{"compound": "Fe₂RhPd", "space_group": "P4mm", "method": "r2SCAN", "remark": "the magnetic order is undecided", "largest atomic moment [μB]": 3.21, "magnetisation [T]": 1.60, "size of the spin polarisation at Fermi level [%]": 4, "lead of parallel spins over the best other order [meV per magnetic atom]": 1}
{"compound": "NiCo₃O₄", "space_group": "Pm3̄m", "method": "r2SCAN+U", "largest atomic moment [μB]": 2.59, "magnetisation [T]": 0.00, "lead of parallel spins over the best other order [meV per magnetic atom]": -78.3}
{"compound": "Hg₃₂Be₇RhSe₄₀", "space_group": "P4̄", "method": "r2SCAN+rVV10", "largest atomic moment [μB]": 1.42, "magnetisation [T]": 0.00, "size of the spin polarisation at Fermi level [%]": 0.00, "lead of parallel spins over the best other order [meV per magnetic atom]": -7}
{"compound": "Mn₇W(PO₄)₁₂", "space_group": "P1", "method": "r2SCAN", "remark": "the magnetic order is undecided", "largest atomic moment [μB]": 2.46, "magnetisation [T]": 0.28, "size of the spin polarisation at Fermi level [%]": 98, "lead of parallel spins over the best other order [meV per magnetic atom]": 2}
{"compound": "BaY₄Ga₅", "space_group": "Cmcm", "method": "r2SCAN+rVV10", "remark": "the magnetic order is undecided", "largest atomic moment [μB]": 0.14, "magnetisation [T]": 0.03, "size of the spin polarisation at Fermi level [%]": 17}
{"compound": "Cr₄GaB₄", "space_group": "Immm", "method": "r2SCAN", "largest atomic moment [μB]": 1.17, "magnetisation [T]": 0.00, "size of the spin polarisation at Fermi level [%]": 0.00, "lead of parallel spins over the best other order [meV per magnetic atom]": -45}
{"compound": "Yb₄Os₇Ge₆", "space_group": "Im3̄m", "method": "r2SCAN", "largest atomic moment [μB]": 0.42, "magnetisation [T]": 0.00, "size of the spin polarisation at Fermi level [%]": 0.00, "lead of parallel spins over the best other order [meV per magnetic atom]": -19}
{"compound": "MgFeSi₂Te₂", "space_group": "C2/m", "method": "r2SCAN", "remark": "the magnetic order is undecided", "largest atomic moment [μB]": 0.13, "magnetisation [T]": 0.01, "size of the spin polarisation at Fermi level [%]": 13, "lead of parallel spins over the best other order [meV per magnetic atom]": 0.9}
{"compound": "Sr2FeScO5", "space_group": "P21/c", "method": "r2SCAN+U", "largest atomic moment [μB]": 3.70, "magnetisation [T]": 0.00, "lead of parallel spins over the best other order [meV per magnetic atom]": -5}
{"compound": "ScGe₂VSe₆", "space_group": "Fdd2", "method": "r2SCAN+rVV10", "largest atomic moment [μB]": 1.69, "magnetisation [T]": 0.00, "size of the spin polarisation at Fermi level [%]": 0.00, "lead of parallel spins over the best other order [meV per magnetic atom]": -36}
{"compound": "NiCr3Ru4(BO3)8", "space_group": "R-3", "method": "r2SCAN+U", "remark": "the magnetic order is undecided", "largest atomic moment [μB]": 2.47, "magnetisation [T]": 0.19, "lead of parallel spins over the best other order [meV per magnetic atom]": -19}
{"compound": "Cu₂Au₂O₃", "space_group": "I4₁/amd", "method": "r2SCAN", "largest atomic moment [μB]": 0.59, "magnetisation [T]": 0.00, "lead of parallel spins over the best other order [meV per magnetic atom]": -36}
{"compound": "Ti₂V₂Au₆N₃", "space_group": "R3̄m", "method": "r2SCAN", "largest atomic moment [μB]": 1.05, "magnetisation [T]": 0.00, "size of the spin polarisation at Fermi level [%]": 0.00, "lead of parallel spins over the best other order [meV per magnetic atom]": -65}
{"compound": "Cs₂La₂AsS₂", "space_group": "R3̄m", "method": "optB86b-vdW", "largest atomic moment [μB]": 0.14, "magnetisation [T]": 0.02, "size of the spin polarisation at Fermi level [%]": 19}
{"compound": "TlV4Se5S3", "space_group": "Cm", "method": "r2SCAN", "remark": "the magnetic order is undecided", "largest atomic moment [μB]": 1.41, "magnetisation [T]": 0.18, "size of the spin polarisation at Fermi level [%]": 52, "lead of parallel spins over the best other order [meV per magnetic atom]": 0.0}
{"compound": "LaFeO₃ perovskite", "space_group": "Pnma", "method": "r2SCAN+U", "largest atomic moment [μB]": 3.93, "magnetisation [T]": 0.00, "lead of parallel spins over the best other order [meV per magnetic atom]": -239, "observed": "ordered moment = 4.6 μB (orthorhombic perovskite, for Fe), saturation magnetisation = 0.00829 T (orthoferrite (perovskite), 298 K, weak net moment of canted antiferromagnet)"}
{"compound": "Gd₃NSe₃", "space_group": "Pnma", "method": "r2SCAN+rVV10", "remark": "the magnetic order is undecided", "largest atomic moment [μB]": 6.88, "magnetisation [T]": 0.50, "lead of parallel spins over the best other order [meV per magnetic atom]": -3}
{"compound": "Ni₅Pt₃", "space_group": "P2/m", "method": "r2SCAN", "largest atomic moment [μB]": 0.97, "magnetisation [T]": 0.60, "size of the spin polarisation at Fermi level [%]": 50, "lead of parallel spins over the best other order [meV per magnetic atom]": 72}
{"compound": "NbMnCo", "space_group": "Imma", "method": "r2SCAN", "largest atomic moment [μB]": 2.74, "magnetisation [T]": 0.00, "size of the spin polarisation at Fermi level [%]": 0.00, "lead of parallel spins over the best other order [meV per magnetic atom]": -4}
{"compound": "Sr₁₆AuHf₁₅O₄₈", "space_group": "P1̄", "method": "r2SCAN", "remark": "the magnetic order is undecided", "largest atomic moment [μB]": 0.37, "magnetisation [T]": 0.01, "lead of parallel spins over the best other order [meV per magnetic atom]": 0.0}
{"compound": "HfTaCo₅Ni", "space_group": "Immm", "method": "r2SCAN", "largest atomic moment [μB]": 1.03, "magnetisation [T]": 0.43, "size of the spin polarisation at Fermi level [%]": 90, "lead of parallel spins over the best other order [meV per magnetic atom]": 33}
{"compound": "CdNi₂O₄", "space_group": "I4₁/amd", "method": "HSE06", "remark": "the magnetic order is undecided", "largest atomic moment [μB]": 0.90, "magnetisation [T]": 0.00, "lead of parallel spins over the best other order [meV per magnetic atom]": -0.8}
{"compound": "Ti2RuAu2", "space_group": "I4/mmm", "method": "r2SCAN", "remark": "the magnetic order is undecided", "largest atomic moment [μB]": 0.26, "magnetisation [T]": 0.00, "size of the spin polarisation at Fermi level [%]": 16, "lead of parallel spins over the best other order [meV per magnetic atom]": 1}
{"compound": "MnRuRh2GaSi", "space_group": "P3m1", "method": "r2SCAN", "largest atomic moment [μB]": 3.81, "magnetisation [T]": 0.00, "size of the spin polarisation at Fermi level [%]": 0.00, "lead of parallel spins over the best other order [meV per magnetic atom]": -9}
{"compound": "WO₂", "space_group": "P4₂/mnm", "method": "r2SCAN+U", "largest atomic moment [μB]": 1.01, "magnetisation [T]": 0.67, "size of the spin polarisation at Fermi level [%]": 100, "lead of parallel spins over the best other order [meV per magnetic atom]": 19}
{"compound": "Fe3Pd", "space_group": "Fm-3m", "method": "r2SCAN", "largest atomic moment [μB]": 3.17, "magnetisation [T]": 2.09, "size of the spin polarisation at Fermi level [%]": 57, "lead of parallel spins over the best other order [meV per magnetic atom]": 171}
{"compound": "Ti₆GaC", "space_group": "R3̄", "method": "r2SCAN", "remark": "the magnetic order is undecided", "largest atomic moment [μB]": 0.09, "magnetisation [T]": 0.10, "size of the spin polarisation at Fermi level [%]": 8, "lead of parallel spins over the best other order [meV per magnetic atom]": 3}
{"compound": "Na₂CuV₂O₈", "space_group": "P2₁", "method": "r2SCAN+U", "remark": "the magnetic order is undecided", "largest atomic moment [μB]": 0.77, "magnetisation [T]": 0.07, "lead of parallel spins over the best other order [meV per magnetic atom]": 0.0}
{"compound": "Ni₃Te₄", "space_group": "P3̄m1", "method": "r2SCAN", "remark": "the magnetic order is undecided", "largest atomic moment [μB]": 0.23, "magnetisation [T]": 0.00, "size of the spin polarisation at Fermi level [%]": 0.00, "lead of parallel spins over the best other order [meV per magnetic atom]": -2}
{"compound": "Ba₃₉RuO₄₀", "space_group": "P4/m", "method": "r2SCAN", "largest atomic moment [μB]": 1.37, "magnetisation [T]": 0.00, "lead of parallel spins over the best other order [meV per magnetic atom]": -1}
{"compound": "orthorhombic Ruddlesden–Popper La₄Ni₃O₁₀", "space_group": "Cmce", "method": "r2SCAN", "remark": "the magnetic order is undecided", "largest atomic moment [μB]": 1.30, "magnetisation [T]": 0.23, "size of the spin polarisation at Fermi level [%]": 100, "lead of parallel spins over the best other order [meV per magnetic atom]": 0.0}
{"compound": "ScNbFeAl3", "space_group": "R-3m", "method": "r2SCAN", "largest atomic moment [μB]": 2.52, "magnetisation [T]": 0.23, "size of the spin polarisation at Fermi level [%]": 15, "lead of parallel spins over the best other order [meV per magnetic atom]": 38}